crystal	space group	system	theory	remark	result	experimental value
Sc$_{2}$YN$_{3}$	No. 139	-	DFT (LDA)	-	formation energy from the elements -2.26 eV per atom	-
lithium tantalate	No. 63	-	DFT-PBE	-	formation energy from the elements -2.54 eV per atom	LiTaO3 (hexagonal, R3c): formation enthalpy = -1419.2 kJ/mol (298 K)
lithium bismuthate	No. 167	-	PBE+D3	-	bulk modulus K 100 GPa	-
SrCd2As2	P-3m1	+2.4% biaxial strain in the (0001) plane, other dimensions held	DFT-PBEsol	-	softest optical mode frequency at q = 0 (negative if unstable) 56.17 cm⁻¹	-
rock-salt ScN	Fm-3m	-	LAK	-	average volume per atom 11.7 Å³ per atom	volume = 11.46 Å³/atom (diffraction)
thallium monotelluride	No. 140	+2% biaxial strain in the (100) plane	DFT-r2SCAN	doubtful	N(E) within ~0.4 eV of E$_{F}$ 0.260 states/eV per atom	-
NiCu$_{7}$	No. 225	+2% biaxial strain in the (001) plane, other dimensions held	DFT-PBEsol	-	N(E) within ~0.2 eV of E$_{F}$ 0.327 states/eV per atom; average in-plane stress (tensile positive) 6.537 GPa	-
W3MoSe8	P-6m2	-	DFT-HSE06	-	computed energy band gap 1.31 eV	-